Computed values

When the Nb2TcSe(001) surface (space group P4/nmm, #129) is calculated with r²SCAN, the work function is 4.1 eV.

When the Sc3C4(110) surface (space group I4/m, #87) is calculated with r²SCAN, the work function is 3.0 eV.

When the LuHfAu4(210) surface (space group P4/mmm, #123) is calculated with r²SCAN, the work function is 4.0 eV.

We ran r2SCAN+rVV10 on the AgTe(211) surface (space group Fm-3m, #225) and found that its work function is 5.4 eV.

When the K2GeH2(010) surface (space group P-1, #2) is calculated with r²SCAN, the work function is 2.6 eV.

We ran GGA-PBEsol on the tantalum carbide(10-10) surface (space group P63/mmc, #194) and found that its work function is 4.0 eV. Experiment gives TaC (Fm-3m) a work function of 3.8 eV.

When the LiPd3H4(112) surface (space group I4/mmm, #139) is calculated with r²SCAN, the work function is 4.8 eV.

When the ThSnS(110) surface (space group P4/nmm, #129) is calculated with r2SCAN+rVV10, the work function is 3.3 eV.

We ran r²SCAN on the ScBC(11-24) surface (space group P63/mmc, #194) and found that its work function is 3.1 eV.

We ran r²SCAN on the (21-30) surface of Zr2AlN (space group P63/mmc) and found that its work function is 3.1 eV.

When the SrIrO3(130) surface (space group Cmcm, #63) is calculated with r²SCAN, the work function is 3.3 eV. As measured, SrIrO3 (orthorhombic perovskite, Pnma) has a work function of 5.3 eV (film, XPS secondary electron cut-off).

We ran r²SCAN on the Rh3Ga3Ge4(111) surface (space group Im-3m, #229) and found that its work function is 4.5 eV.